According to r²SCAN, Fe3Al2Sn [P-3m1] has a density of states N(E) averaged over approximately E_F ± 0.2 eV of 0.599 states/eV per atom, a spin polarization P close to the Fermi level of -54.15 % and a maximum atom-resolved spin moment of 2.369 Bohr magnetons.

At the GGA-PBEsol level, monoclinic Ti3N4 [C2/m] (remark: without LO-TO splitting) shows a highest Γ-point phonon frequency of 768 cm⁻¹.

At the GGA-PBEsol level, tetragonal Fe8Ga [I4/mmm] shows an elastic stiffness constant C13 of 149.4 GPa, an elastic stiffness constant C33 of 292.6 GPa, an elastic stiffness constant C44 of 142.2 GPa, a maximum atom-resolved spin moment of 2.176 Bohr magnetons, a ν_H of 0.279 and a v_L (polycrystal) of 6.083 km/s.

At the GGA-PBEsol level, orthorhombic Mg2InPN4 [Pmn21] shows a conduction-band effective mass of 0.28 m_e.

According to LDA, tetragonal CdSnGe2As4 [I-4] has a cell volume per atom of 25.6 Å³ per atom.

At the GGA-PBEsol level, orthorhombic Cd3PbSe4 [Pmmm] shows a calculated band gap of 0.00 eV.

According to HSE06+D3(BJ), trigonal Ga8TeSe7 [P3m1] (+1.5% [11-20] uniaxial strain, lateral dimensions fixed) has a calculated E_g (direct) of 1.374 eV.

At the r²SCAN level, Cd2HgZn2S5 [R3m] (remark: without LO-TO splitting) shows a highest Γ-point phonon frequency of 333 cm⁻¹.

At the HSE level, monoclinic InAl3Ga3P4Sb3 [Cm] ((001)-plane biaxial strain: +3%, cell clamped out of plane) shows a frequency of the lowest Γ-point optical mode (negative values denote imaginary frequencies) of 47.27 cm⁻¹.

At the HISS level, hexagonal MnCoGe shows a calculated band gap of 0.00 eV.

At the PBEsol+DMFT level, orthorhombic ZrVB4 [Immm] shows a calculated band gap of 0.00 eV.

At the r²SCAN level, Ga5AlPAs5 [P3m1] shows a hole conductivity effective mass (directional harmonic mean) of 0.186 m_e.

According to HSE, BaPtAs2 [P2/m] has a cell volume per atom of 25.4 Å³ per atom.

According to PET-OMat-S (machine-learned potential), hexagonal LaNiBi [P63/mmc] (in the LaNiSb lattice) has a frequency of the lowest Γ-point optical mode (negative values denote imaginary frequencies) of -44.51 cm⁻¹.

At the r²SCAN level, Pb2CdSn2S5 [R-3m] (remark: doubtful) shows a conduction-band effective mass of 0.30 m_e.

According to GGA-PBEsol, SrCa3Rh6Mg2 [R3m] has a cell volume per atom of 18.5 Å³ per atom.

At the MACE-MPA-0 (machine-learned potential) level, monoclinic CuInAg [P21/m] (remark: without LO-TO splitting) shows a highest Γ-point phonon frequency of 155 cm⁻¹.

At the optB88-vdW level, cubic Zr2C [Fd-3m] shows a density of states N(E) averaged over approximately E_F ± 0.4 eV of 0.483 states/eV per atom.

At the LDA level, orthorhombic HgZn2Te3 [Imm2] shows a hole conductivity effective mass (directional harmonic mean) of 0.116 m_e, a polycrystalline shear modulus in the Voigt-Reuss-Hill approximation of 21.81 GPa, an aggregate Young's modulus Y (VRH) of 57.42 GPa, a ν_H of 0.316 and a v_L (polycrystal) of 3.469 km/s.

At the GGA-PBEsol level, rhombohedral Ge3C [R3m] shows a frequency of the lowest Γ-point optical mode (negative values denote imaginary frequencies) of 77.83 cm⁻¹.

According to r2SCAN+SOC, tetragonal HfTi2Al4 [I4/mmm] has an E_f of -0.44 eV per atom.

According to rMS-RPBEl, monoclinic BaCu2Al [C2/m] has a cell volume per atom of 23.3 Å³ per atom.

According to PET-MAD-S 1.6 (machine-learned potential), orthorhombic Ba2Au [Cmce] has an E_f of -0.54 eV per atom.

According to r²SCAN, cubic Cu6Si2N [Fm-3m] has a cell volume per atom of 11.8 Å³ per atom.

According to r²SCAN, tetragonal Cu2CdPbS4 [I-42m] (remark: without LO-TO splitting) has a highest Γ-point phonon frequency of 302 cm⁻¹.

According to GGA-PBEsol, monoclinic Mg2PbSeS2 [C2/m] has a v_L (polycrystal) of 4.695 km/s, a transverse sound velocity v_t of the polycrystalline aggregate of 2.658 km/s and a Debye temperature from elastic constants of 318.9 K.

At the GGA-PBEsol level, cubic Ag3AuIn8 [Pm-3m] shows a bulk modulus B_0 of 59 GPa.

At the PBEsol+DMFT level, monoclinic Ta3TiCN3 [Pm] shows a highest long-lived on-site d-electron moment in the paramagnetic (PM) phase of 0.141 Bohr magnetons, a largest unscreened (instantaneous) d-shell local moment of 1.445 Bohr magnetons and a quasiparticle mass enhancement factor m*/m_b of 1.062.

At the GGA-PBEsol level, rhombohedral Zn3Ga [R-3m] shows a density of states N(E) averaged over approximately E_F ± 0.2 eV of 0.268 states/eV per atom, an average Fermi velocity of 11.64 10⁵ m/s, an orientationally averaged unscreened plasma frequency of 10.50 eV, an in-plane Drude plasma frequency of 11.19 eV, a free-carrier plasma energy in the c direction of 8.943 eV and a (ρλ)_avg over directions of 6.777 10⁻¹⁶ Ω m².

At the LDA level, cubic NbCoSi [F-43m] shows an elastic stiffness constant C44 of 116.9 GPa, a ν_H of 0.272, a v_L (polycrystal) of 7.321 km/s, a transverse sound velocity v_t of the polycrystalline aggregate of 4.096 km/s and a Debye temperature from elastic constants of 561.7 K.

At the r2SCAN+D3(BJ) level, rhombohedral NbS2 [R-3m] (remark: without LO-TO splitting) shows a highest Γ-point phonon frequency of 402 cm⁻¹. In the lab, NbS2 (3-layer polytype, R3m) shows a highest zone-centre phonon of 450 cm⁻¹ (Raman spectroscopy).

At the r²SCAN level, Rb2In4IClBr4 [Cmmm] shows a cell volume per atom of 38.9 Å³ per atom.